Formula & Space group & System & Functional & Remark & Result & experiment \\
\hline
Ca2LaTi3N6 & Pmmn, #59 & double counting: following, bands: r2scan, kelvin: 600, wavelength: 5000 & r2SCAN+DMFT at 600 K with no U on the anions & - & band gap in the paramagnetic state (DMFT optics) 0.0 eV; R(5000 nm) from DMFT 82 %; DMFT absorption coefficient at 5000 nm 19.2 per μm; ∫σ_DMFT(ω)dω/∫σ_band(ω)dω for ħω below 0.5 eV 101 %; DMFT solar absorptance of a flat surface 74 %; T_vis of a 10 nm metal film from DMFT 71 % & - \\
La6Co2Ga & Immm, #71 & double counting: fixed, kelvin: 600, wavelength: 555 & r2SCAN+DMFT at 600 K with a fixed double counting & - & band gap in the paramagnetic state (DMFT optics) 0.0 eV; R(555 nm) from DMFT 62 %; DMFT absorption coefficient at 555 nm 87.2 per μm; ∫σ_DMFT(ω)dω/∫σ_band(ω)dω for ħω below 0.5 eV 100 %; fraction of incident solar energy absorbed by the flat metal surface in DMFT 37 %; T_vis of a 10 nm metal film from DMFT 19 % & - \\
MnFeSi2 & P21, #4 & double counting: fixed, bands: r2scan, kelvin: 600, wavelength: 5000 & r2SCAN+DMFT at 600 K with a fixed double counting & - & band gap in the paramagnetic state (DMFT optics) 0.0 eV; R(5000 nm) from DMFT 74 %; DMFT absorption coefficient at 5000 nm 16.3 per μm; ∫σ_DMFT(ω)dω/∫σ_band(ω)dω for ħω below 0.5 eV 92 %; DMFT solar absorptance of a flat surface 54 %; T_vis of a 10 nm metal film from DMFT 30 % & - \\
MnBe & Pm-3m, #221 & double counting: fixed, bands: r2scan, kelvin: 600, wavelength: 5000 & r2SCAN+DMFT at 600 K with a fixed double counting & - & band gap in the paramagnetic state (DMFT optics) 0.0 eV; R(5000 nm) from DMFT 86 %; DMFT absorption coefficient at 5000 nm 32.2 per μm; ∫σ_DMFT(ω)dω/∫σ_band(ω)dω for ħω below 0.5 eV 35 %; fraction of incident solar energy absorbed by the flat metal surface in DMFT 39 %; T_vis of a 10 nm metal film from DMFT 24 % & - \\
CoS2 & Pa-3 & double counting: fixed, bands: r2scan, kelvin: 600, wavelength: 5000 & r2SCAN+DMFT at 600 K with no U on the anions and a fixed double counting & - & band gap in the paramagnetic state (DMFT optics) 0.0 eV; R(5000 nm) from DMFT 83 %; DMFT absorption coefficient at 5000 nm 24.3 per μm; ∫σ_DMFT(ω)dω/∫σ_band(ω)dω for ħω below 0.5 eV 65 %; DMFT solar absorptance of a flat surface 59 %; T_vis of a 10 nm metal film from DMFT 33 % & CoS2 (Pa-3): band gap = 0 eV (a metal, no gap) \\
ScTiN2 & R-3m, #166 & double counting: following, bands: r2scan, kelvin: 600, wavelength: 633 & r2SCAN+DMFT at 600 K with no U on the anions & - & band gap in the paramagnetic state (DMFT optics) 0.0 eV; R(633 nm) from DMFT 37 %; DMFT absorption coefficient at 633 nm 28.2 per μm; ∫σ_DMFT(ω)dω/∫σ_band(ω)dω for ħω below 0.5 eV 97 %; fraction of incident solar energy absorbed by the flat metal surface in DMFT 45 %; T_vis of a 10 nm film from DMFT 75 % & - \\
Hf2Co2SnSb & P-4m2, #115 & double counting: fixed, bands: r2scan, kelvin: 600, wavelength: 5000 & r2SCAN+DMFT at 600 K with no U on the anions and a fixed double counting & - & band gap in the paramagnetic state (DMFT optics) 0.0 eV; R(5000 nm) from DMFT 88 %; DMFT solar absorptance of a flat surface 58 % & - \\
VMnCo2Sb2 & P-4m2, #115 & double counting: fixed, bands: r2scan, kelvin: 600, wavelength: 5000 & r2SCAN+DMFT at 600 K with no U on the anions and a fixed double counting & - & band gap in the paramagnetic state (DMFT optics) 0.0 eV; R(5000 nm) from DMFT 62 %; DMFT absorption coefficient at 5000 nm 10.1 per μm; ∫σ_DMFT(ω)dω/∫σ_band(ω)dω for ħω below 0.5 eV 33 %; DMFT solar absorptance of a flat surface 45 %; T_vis of a 10 nm metal film from DMFT 20 % & - \\
Cs5Co9CuAs10 & I-4 & double counting: fixed, bands: r2scan, kelvin: 600, wavelength: 5000 & r2SCAN+DMFT at 600 K with no U on the anions and a fixed double counting & - & band gap in the paramagnetic state (DMFT optics) 0.0 eV; R(5000 nm) from DMFT 78 %; DMFT absorption coefficient at 5000 nm 27.7 per μm; ∫σ_DMFT(ω)dω/∫σ_band(ω)dω for ħω below 0.5 eV 95 %; DMFT solar absorptance of a flat surface 59 %; T_vis of a 10 nm metal film from DMFT 52 % & - \\
Er4Co3B16 & Pmm2, #25 & double counting: fixed, bands: r2scan, kelvin: 600, wavelength: 5000 & r2SCAN+DMFT at 600 K with a fixed double counting & 4f levels left out & band gap in the paramagnetic state (DMFT optics) 0.0 eV; R(5000 nm) from DMFT 82 %; DMFT absorption coefficient at 5000 nm 23.1 per μm; ∫σ_DMFT(ω)dω/∫σ_band(ω)dω for ħω below 0.5 eV 98 %; DMFT solar absorptance of a flat surface 50 %; T_vis of a 10 nm metal film from DMFT 30 % & - \\
Zn3Mn4GeN8 & R3m, #160 & j: 1.1, double counting: fixed, bands: r2scan, kelvin: 600, wavelength: 5000 & r2SCAN+DMFT at 600 K with J = 1.1 eV, no U on the anions and a fixed double counting & - & band gap in the paramagnetic state (DMFT optics) 0.0 eV; R(5000 nm) from DMFT 70 %; DMFT absorption coefficient at 5000 nm 14.0 per μm; ∫σ_DMFT(ω)dω/∫σ_band(ω)dω for ħω below 0.5 eV 72 %; fraction of incident solar energy absorbed by the flat metal surface in DMFT 61 %; T_vis of a 10 nm metal film from DMFT 44 % & - \\
B2 CoGa & Pm-3m, #221 & double counting: fixed, kelvin: 600, wavelength: 555 & r2SCAN+DMFT at 600 K with a fixed double counting & - & band gap in the paramagnetic state (DMFT optics) 0.0 eV; R(555 nm) from DMFT 40 %; DMFT absorption coefficient at 555 nm 48.2 per μm; ∫σ_DMFT(ω)dω/∫σ_band(ω)dω for ħω below 0.5 eV 84 %; fraction of incident solar energy absorbed by the flat metal surface in DMFT 49 %; T_vis of a 10 nm metal film from DMFT 39 % & - \\
Fe2GaAl2Te2 & P-3m1, #164 & double counting: fixed, bands: r2scan, kelvin: 600, wavelength: 5000 & r2SCAN+DMFT at 600 K with no U on the anions and a fixed double counting & - & band gap in the paramagnetic state (DMFT optics) 0.0 eV; R(5000 nm) from DMFT 67 %; DMFT absorption coefficient at 5000 nm 15.4 per μm; ∫σ_DMFT(ω)dω/∫σ_band(ω)dω for ħω below 0.5 eV 54 %; DMFT solar absorptance of a flat surface 67 %; T_vis of a 10 nm metal film from DMFT 54 % & - \\